Simulation summary

PET-OMat-S+D3(BJ) (machine-learned potential) gives W₂S₃Te (space group Pmc2₁) (-1.2% uniaxial strain along [100]) a volume of 19 Å³ per atom. r²SCAN gives rhombohedral nickel trifluoride (space group R-3c) a volume of 11 Å³ per atom. PBE+D3(BJ) gives ZrSSe (space group P3m1) a volume of 23 Å³ per atom. PET-OMat-S (machine-learned potential) predicts that beta-tin nitride (space group P6₃/m) has a volume of 17 Å³ per atom. PET-MAD-S 1.6 (machine-learned potential) gives Au₇In₃Sn₂Bi₃ (space group P3m1) a volume of 25 Å³ per atom. PBE gives Al2PAs (space group P3m1) a volume of 22 Å³ per atom. As measured, unstrained SrVO3 (Pm-3m) has a volume of 11.33 Å³/atom (diffraction). SevenNet-0 (machine-learned potential) predicts that cubic SrVO3 (space group Pm-3m) (+2.4% biaxial strain in the (110) plane) has a volume of 12 Å³ per atom. PBEsol gives GaAlSb2 (space group R3m) (-0.75% uniaxial strain along [0001]) a volume of 29 Å³ per atom. In the lab, Ni (Fm-3m) shows a volume of 10.94 Å³/atom (diffraction). PBEsol gives fcc nickel a volume of 10 Å³ per atom. PBEsol predicts that In2Ga3AlAs6 (space group Cm) has a volume of 24 Å³ per atom. In the lab, GaP (F-43m) shows a volume of 20.24 Å³/atom (diffraction). LDA gives hexagonal gallium phosphide a volume of 20 Å³ per atom. As measured, unstrained SiC (24-layer polytype, R3m) has a volume of 10.37 Å³/atom (diffraction). PBEsol predicts that 24R-SiC (space group R3m) (+2% biaxial strain in the (0001) plane) has a volume of 11 Å³ per atom. Measurements on GaSe (P63/mmc) find a volume of 24.13 Å³/atom (diffraction). PBE+D3(BJ) predicts that γ-gallium selenide has a volume of 24 Å³ per atom. PBE+D3(BJ) gives ScB₅N₆ (space group R32) a volume of 9 Å³ per atom. In experiments on NaMgF3 (Pnma), the volume is 11.29 Å³/atom (300 K, diffraction). PET-MAD-S 1.6 (machine-learned potential) predicts that post-perovskite sodium magnesium fluoride (started as Cmc21) has a volume of 11 Å³ per atom. PET-OMat-S (machine-learned potential) predicts that MgLi₃ (space group P6₃/mmc) has a volume of 20 Å³ per atom.